First-principles data

Crystal & Space group & System & Theory & Atomic volume [Å³ per atom] & lab value \\
\hline
In3Ga3Al2As8 & P3m1 & -1.2% isotropic strain within the (0001) plane & GFN1-xTB (tight binding) & 24 & - \\
cubic perovskite BaRuO3 & - & - & SevenNet-l3i5 (machine-learned potential) & 13 & BaRuO3 (R-3m): volume 13.78 Å³/atom (diffraction) \\
Li2NiCuO4 & I-4m2 & - & DFT (PBEsol) & 8 & - \\
Rb2GeS3 & C2/m & +1.5% isotropic strain within the (001) plane & PET-OMat-S (machine-learned potential) & 33 & unstrained Rb2GeS3 (C2/m): volume 30.40 Å³/atom (296 K, diffraction) \\
NaCr6Ag2O12 & P-3 & - & PBE+U & 11 & - \\
InAlN2 & P3m1 & at 15 gigapascals & PET-MAD-S 1.6 (machine-learned potential) & 12 & - \\
MgZn2O3 & Cmc2_1 & -2% isotropic strain within the (010) plane & DFT (PBE) & 12 & - \\
AlSn & P-6m2 & - & PBE+D3(BJ) & 24 & - \\
Hf4Nb & P-3m1 & at 1.5 gigapascals & PET-OMat-S (machine-learned potential) & 21 & - \\
Cu6SnGe & Pmm2 & - & DFT (PBEsol) & 13 & - \\
AgIn & P-6m2 & -2% biaxial strain in the (11-20) plane & DFT (PBE) & 21 & - \\
wurtzite LiCl & - & -2.4% isotropic strain within the (0001) plane & SCAN & 20 & unstrained LiCl (Fm-3m): volume 17.00 Å³/atom (diffraction) \\
CdZnSn2Sb4 & I-4 & - & MACE-MPA-0 (machine-learned potential) & 34 & - \\
ScBi2FeO6 & R3 & - & PET-OMat-S (machine-learned potential) & 13 & - \\
W3Ru3AlSi2 & P-62m & - & DFT (PBE) & 15 & - \\
Hf2Au & I4/mmm & -1.5% isotropic strain within the (001) plane & DFT (PBE) & 20 & unstrained Hf2Au (I4/mmm): volume 20.19 Å³/atom (diffraction) \\